DFT results

Crystal  Symmetry  Case  Theory  Remark  Calculated min. direct gap [eV]  expt.
tetragonal tin difluoride (SnF2)  P4_12_12  -  HSE06  -  4.959  -
tetragonal Al2BiSb  P-4m2  -  HSE06@PBE  -  0.927  -
monoclinic W2Mo2S3Se5  Pm  -  HSE06@PBE  -  1.578  -
Ga2AlPAs2  P3m1  +1.5% biaxial strain in the (11-20) plane, other dimensions held  HSE06@PBE  -  1.577  -
Pb2HfTiO6  P4mm  -  HSE06  -  4.075  -
monoclinic CaGa4O7  C2/c  -  HSE06@PBE  -  4.179  -
Ga4N3Cl3  -  sheet, -1% uniaxial strain along a shortest lattice vector  PBE+D3(BJ)  -  2.570  -
monoclinic MgCdSn2O6  Cm  -  PBE0  -  3.419  -
Cs4As3Cl3  Cm  +1% biaxial strain in the (001) plane  HSE06@PBE  -  1.030  -
In4Se3S  P3m1  -1% uniaxial strain along [1-100]  HSE06@PBE  -  1.092  -
trigonal MgZn2O3  P3m1  -  MS2  -  1.236  MgZn2O3 (alloy, P63mc): band gap 3.99 eV (film, optical transmission)
CdZnSn2O6  R3  -  vdW-DF-cx  -  1.101  -
Te3O4  Pmmm  at 2 GPa  HSE03  -  0.885  -
Ca4Cl5F3  P-43m  -  TPSS  -  5.630  -
rutile ZnF2  P42/mnm  -3% uniaxial strain along [001]  HSE06@PBE  -  6.081  unstrained ZnF2 (P42/mnm): band gap 7.0 eV
monoclinic Ge2NPO  Cc  -  HSE06@PBE  -  3.436  -
cubic AlIn3P4  P-43m  -  HSE06@PBE  -  2.029  AlIn3P4 (alloy, P63mc): band gap 2.05 eV (nanostructure, 300 K, cathodoluminescence)
trigonal MgZn5O6  P3m1  -  HSEsol  -  2.666  -
trigonal Ge2ScGaS5  P3m1  -  rev-vdW-DF2  doubtful: the gap is so narrow that the bands may be crossed or inverted  0.850  -
tetragonal hafnium zirconate (HfZrO4)  P-4m2  -  WC  -  4.329  -
NaLiTa2O6  R32  -  HSE06@PBE  -  4.925  -
orthorhombic In4GaP5  Imm2  ε_[001] = -3.6%, uniaxial  HSE06@PBE  -  1.349  unstrained Ga0.2In0.8P (alloy, F-43m): band gap 1.54 eV (single crystal, 300 K, direct, absorption)
wurtzite lithium fluoride  -  +2% (0001) biaxial strain, out-of-plane dimension fixed  PBEsol  -  7.354  unstrained LiF (Fm-3m): band gap 14.2 eV
Na5Cl3Br2  Immm  -  HSE06@PBE  -  5.494  -